First-principles data

With G0W0@r2SCAN, we obtain for beta-Ga2Se3 [Cc] (start: r²SCAN) a minimum direct gap from r²SCAN-based G₀W₀ of 2.45 eV and a difference between the direct and fundamental band gaps (G0W0 from r2SCAN) of 0.00 eV. Experimentally, it has a band gap of 2.28 eV (optical absorption edge).
With G0W0@r2SCAN, we obtain for Ca3SbBO3 [P63/mmc] (start: r²SCAN) a minimum direct gap from r²SCAN-based G₀W₀ of 3.84 eV and a difference between the direct and fundamental band gaps (G0W0 from r2SCAN) of 0.20 eV.
Calculations on BaSrTi₂O₆ (BST50) [P4/mmm, #123] (start: r²SCAN) with G0W0@r2SCAN yield a minimum direct gap from r²SCAN-based G₀W₀ of 3.72 eV and a difference between the direct and fundamental band gaps (G0W0 from r2SCAN) of 0.23 eV. When BaSrTi2O6 (alloy, Pm-3m) is measured, the smallest direct gap is 3.96 eV (film, optical transmittance).
With G0W0@r2SCAN, we obtain for cubic magnesium silicide (start: r²SCAN) a minimum direct gap from r²SCAN-based G₀W₀ of 2.67 eV and a difference between the direct and fundamental band gaps (G0W0 from r2SCAN) of 1.90 eV. Measurements on Mg2Si (Fm-3m) find a smallest direct gap of 2.17 eV.
With G0W0@r2SCAN, we obtain for Zn2SnGeN4 [Pmn21] (start: r²SCAN) a minimum direct gap from r²SCAN-based G₀W₀ of 2.05 eV and a difference between the direct and fundamental band gaps (G0W0 from r2SCAN) of 0.00 eV.
Calculations on CdSiAsP [I212121] (start: r²SCAN) with G0W0@r2SCAN yield a minimum direct gap from r²SCAN-based G₀W₀ of 1.98 eV and a difference between the direct and fundamental band gaps (G0W0 from r2SCAN) of 0.00 eV.
With G0W0@r2SCAN, we obtain for chalcopyrite LiInTe2 [I-42d] (start: r²SCAN) a minimum direct gap from r²SCAN-based G₀W₀ of 2.72 eV and a difference between the direct and fundamental band gaps (G0W0 from r2SCAN) of 0.00 eV. Experimentally, LiInTe2 (I-42d) has a band gap of 1.46 eV (chalcopyrite).
With G0W0@r2SCAN, we obtain for chalcopyrite BeSiAs₂ [I4̄2d, #122] (start: r²SCAN) a minimum direct gap from r²SCAN-based G₀W₀ of 1.95 eV and a difference between the direct and fundamental band gaps (G0W0 from r2SCAN) of 0.04 eV.
With G0W0@r2SCAN, we obtain for BeZnSi₂As₄ [I4̄, #82] (start: r²SCAN) a minimum direct gap from r²SCAN-based G₀W₀ of 2.00 eV and a difference between the direct and fundamental band gaps (G0W0 from r2SCAN) of 0.00 eV.
Calculations on Ga₂GeS [I4̄2d, #122] (start: r²SCAN) with G0W0@r2SCAN yield a minimum direct gap from r²SCAN-based G₀W₀ of 1.80 eV and a difference between the direct and fundamental band gaps (G0W0 from r2SCAN) of 0.00 eV.
With G0W0@r2SCAN, we obtain for Y₄Al₂O₉ (YAM) [P2₁/c, #14] (start: r²SCAN) a minimum direct gap from r²SCAN-based G₀W₀ of 6.86 eV and a difference between the direct and fundamental band gaps (G0W0 from r2SCAN) of 0.02 eV.
Calculations on Sc2Ti2O7 [Fd-3m] (start: r²SCAN) with G0W0@r2SCAN yield a minimum direct gap from r²SCAN-based G₀W₀ of 4.19 eV and a difference between the direct and fundamental band gaps (G0W0 from r2SCAN) of 0.04 eV.
With G0W0@r2SCAN, we obtain for sodalite-type tetracalcium trialuminate (start: r²SCAN) a minimum direct gap from r²SCAN-based G₀W₀ of 6.75 eV and a difference between the direct and fundamental band gaps (G0W0 from r2SCAN) of 0.00 eV.
Calculations on In₄Te₃ (tetraindium tritelluride) [Pnnm, #58] (start: r²SCAN) with G0W0@r2SCAN yield a minimum direct gap from r²SCAN-based G₀W₀ of 0.57 eV and a difference between the direct and fundamental band gaps (G0W0 from r2SCAN) of 0.00 eV. Experiment gives In4Te3 (Pnnm) a band gap of 0.46 eV.
With G0W0@r2SCAN, we obtain for YBiO3 [R3c] (start: r²SCAN) a minimum direct gap from r²SCAN-based G₀W₀ of 4.93 eV and a difference between the direct and fundamental band gaps (G0W0 from r2SCAN) of 0.27 eV. In the lab, YBiO3 (defective fluorite-type cubic, Fm-3m) shows a smallest direct gap of 3.6 eV (film, spectroscopic ellipsometry and optical transmission).
Calculations on BaBi₂O₆ [P3̄1m, #162] (start: r²SCAN) with G0W0@r2SCAN yield a minimum direct gap from r²SCAN-based G₀W₀ of 3.24 eV and a difference between the direct and fundamental band gaps (G0W0 from r2SCAN) of 0.07 eV. Experimentally, BaBi2O6 (P-31m) has an optical gap of 1.93 eV (diffuse reflectance).
Calculations on Zn5In2Te8 [I-4m2] (start: r²SCAN) with G0W0@r2SCAN yield a minimum direct gap from r²SCAN-based G₀W₀ of 1.75 eV and a difference between the direct and fundamental band gaps (G0W0 from r2SCAN) of 0.00 eV.
Calculations on LaYTe₃ [Cmcm, #63] (start: r²SCAN) with G0W0@r2SCAN yield a minimum direct gap from r²SCAN-based G₀W₀ of 1.40 eV and a difference between the direct and fundamental band gaps (G0W0 from r2SCAN) of 0.40 eV.
With G0W0@r2SCAN, we obtain for CdInPSe [R3m, #160] (start: r²SCAN) a minimum direct gap from r²SCAN-based G₀W₀ of 1.48 eV and a difference between the direct and fundamental band gaps (G0W0 from r2SCAN) of 0.00 eV.
With G0W0@r2SCAN, we obtain for Ga₂GeSe [I4̄2d, #122] (start: r²SCAN) a minimum direct gap from r²SCAN-based G₀W₀ of 1.33 eV and a difference between the direct and fundamental band gaps (G0W0 from r2SCAN) of 0.00 eV.
Calculations on olivine Er₂ZnS₄ with G0W0@r2SCAN (remark: 4f levels left out) yield a minimum direct gap from r²SCAN-based G₀W₀ of 4.05 eV and a difference between the direct and fundamental band gaps (G0W0 from r2SCAN) of 0.00 eV.
Calculations on CsLaZnTe₃ [Cmcm, #63] (start: r²SCAN) with G0W0@r2SCAN yield a minimum direct gap from r²SCAN-based G₀W₀ of 2.71 eV and a difference between the direct and fundamental band gaps (G0W0 from r2SCAN) of 0.00 eV. In the lab, it shows a band gap of 2.12 eV (orthorhombic, approximate).
Calculations on Ag₂MgGeTe₄ [I4̄, #82] (start: r²SCAN) with G0W0@r2SCAN yield a minimum direct gap from r²SCAN-based G₀W₀ of 1.19 eV and a difference between the direct and fundamental band gaps (G0W0 from r2SCAN) of 0.00 eV.
Calculations on Lu3TaO7 [C2221] (start: r²SCAN) with G0W0@r2SCAN yield a minimum direct gap from r²SCAN-based G₀W₀ of 5.88 eV and a difference between the direct and fundamental band gaps (G0W0 from r2SCAN) of 0.18 eV.